Simulation summary

When tetragonal Au12InSn2 (I4/m, no. 87) is calculated with PET-OMAD-S (machine-learned potential), the volume is 17.9 Å^3/atom.
We ran DFT-LDA on tetragonal CO2 (P4_2/mnm, no. 136) and found that its volume is 12.2 Å^3/atom. As measured, CO2 (Pa-3) has a volume of 14.82 Å³/atom (150 K, diffraction).
When InGa3N3Sb (Cm) (+2.4% biaxial strain in the (001) plane) is calculated with DFT (PBEsol), the volume is 18.9 Å^3/atom.
When orthorhombic TaCu3Al (Cmcm, no. 63) is calculated with HSE06 hybrid DFT, the volume is 13.6 Å^3/atom.